{"compound": "As2LaTi", "space_group": "Pbcm, #57", "method": "r²SCAN+rVV10", "calculated band gap [eV]": 0.00}
{"compound": "Cu3O4Pd", "space_group": "Fmmm, #69", "method": "r²SCAN+U", "density [g/cm³]": 6.67}
{"compound": "LiMn2O4", "space_group": "P41, #76", "method": "r²SCAN+U", "net magnetic moment [μB/atom]": 0.00}
{"compound": "F7ScZr", "space_group": "Cmcm, #63", "method": "DFT-HSE06", "calculated band gap [eV]": 7.82}
{"compound": "Se4Te2", "space_group": "C2/m, #12", "method": "r²SCAN+rVV10", "bulk modulus [GPa]": 13}
{"compound": "NNi6Y3", "space_group": "Pm-3m, #221", "method": "DFT-r2SCAN", "formation energy [eV/atom]": -0.31}
{"compound": "C10Li", "space_group": "Cmmm, #65", "method": "DFT-r2SCAN", "volume [Å³/atom]": 8.9}
{"compound": "F6ScY", "space_group": "Fm-3m, #225", "method": "DFT-r2SCAN", "bulk modulus [GPa]": 87}
{"compound": "Fe2P4PdRu", "space_group": "P21/m, #11", "method": "r²SCAN+rVV10", "density [g/cm³]": 7.16, "energy above competing phases [meV/atom]": 95, "cohesive energy [eV/atom]": 4.86, "states at Fermi level [per eV per atom]": 0.24}
{"compound": "BiO10V5", "space_group": "P1, #1", "method": "r²SCAN+U", "formation energy [eV/atom]": -2.34}
{"compound": "Cs2TlInO4", "space_group": "I-4", "method": "DFT-r2SCAN", "net magnetic moment [μB/atom]": 0.00}
{"compound": "Pd4Sb4Sc3Ti", "space_group": "P-43m, #215", "method": "r²SCAN+rVV10", "bulk modulus [GPa]": 112}
{"compound": "Cl5GeTaY3", "space_group": "P1, #1", "method": "r²SCAN+rVV10", "density [g/cm³]": 4.27, "energy above competing phases [meV/atom]": 189, "cohesive energy [eV/atom]": 5.07, "states at Fermi level [per eV per atom]": 0.17}
{"compound": "NbS8Sc4", "space_group": "R-3m, #166", "method": "DFT-r2SCAN", "density [g/cm³]": 3.28, "energy above competing phases [meV/atom]": 135, "cohesive energy [eV/atom]": 5.39, "states at Fermi level [per eV per atom]": 0.18}
{"compound": "FeInNiO4", "space_group": "Pc, #7", "method": "r²SCAN+U", "volume [Å³/atom]": 11.8}
{"compound": "CoMgSb6", "space_group": "Pn-3, #201", "method": "r²SCAN+rVV10", "density [g/cm³]": 6.35, "energy above competing phases [meV/atom]": 159, "cohesive energy [eV/atom]": 2.97, "states at Fermi level [per eV per atom]": 0.33}
{"compound": "NiSnTi", "space_group": "P63mc, #186", "system": "(11-20) surface plane, no spin", "method": "DFT-r2SCAN", "surface energy [J/m2]": 1.94}
{"compound": "Mn3Ni", "space_group": "P-4m2", "method": "DFT-r2SCAN", "volume [Å³/atom]": 13.0}
{"compound": "AlCCr2 MAX phase", "space_group": "P63/mmc, #194", "system": "double counting: fixed, bands: r2scan, kelvin: 600", "method": "r²SCAN+DMFT at 600 K with a fixed double counting, paramagnetic", "paramagnet's gap by DMFT [eV]": 0.0, "mass enhancement by DMFT": 1.38, "experiment": "AlCCr2 (P63/mmc): band gap = 0 eV (a metal, no gap)"}
{"compound": "Mn2O4Si", "space_group": "I-42d, #122", "system": "(110) surface plane", "method": "r²SCAN+U", "ionization energy [eV]": 6.29}
{"compound": "half-Heusler CoMnSb", "method": "DFT-r2SCAN", "volume [Å³/atom]": 16.7}
{"compound": "BeLu2O4", "space_group": "Fddd, #70", "method": "DFT-r2SCAN", "shear modulus [GPa]": 70, "Young's modulus [GPa]": 184}
{"compound": "AlCoGa", "space_group": "Cmcm, #63", "method": "DFT-r2SCAN", "density [g/cm³]": 5.91, "energy above competing phases [meV/atom]": 32, "cohesive energy [eV/atom]": 4.05, "states at Fermi level [per eV per atom]": 0.31}
{"compound": "AgZn2InS4", "space_group": "I-42m", "method": "AFQMC on cohesion (with the RPA's size correction)", "cohesive energy by AFQMC [eV per atom]": 3.32, "share of the cohesive energy that comes from correlation [%]": 41}
{"compound": "MgMoO3", "space_group": "Pnma, #62", "method": "r²SCAN+U", "formation energy [eV/atom]": -2.37}
{"compound": "Fe3O4", "space_group": "P21/m, #11", "method": "r²SCAN+U", "net magnetic moment [μB/atom]": 0.00, "experiment": "Fe3O4 (magnetite, Fd-3m): saturation moment per atom = 0.586 μB (0 K)"}
{"compound": "Ge2N2O", "space_group": "Pmma, #51", "method": "DFT-r2SCAN", "density [g/cm³]": 4.43, "cohesive energy [eV/atom]": 4.15}
{"compound": "Co3Pt", "space_group": "Pmm2", "method": "DFT-r2SCAN", "shear modulus [GPa]": 99, "Young's modulus [GPa]": 260}
{"compound": "Li3CaCuS3", "space_group": "R3m", "method": "DFT-HSE06", "calculated least direct gap [eV]": 3.30}
{"compound": "BaNiO4Ti", "space_group": "P1, #1", "method": "r²SCAN+U", "largest atomic moment [μB]": 1.65, "magnetisation [T]": 0.00, "lead of parallel spins over the best other order [meV per magnetic atom]": -99}
{"compound": "GeNiTi", "space_group": "R3m, #160", "system": "(0001) surface plane, no spin", "method": "DFT-r2SCAN", "surface energy [J/m2]": 1.92}
{"compound": "AlNi4PSe4", "space_group": "P-3m1, #164", "method": "r²SCAN+rVV10", "formation energy [eV/atom]": -0.54}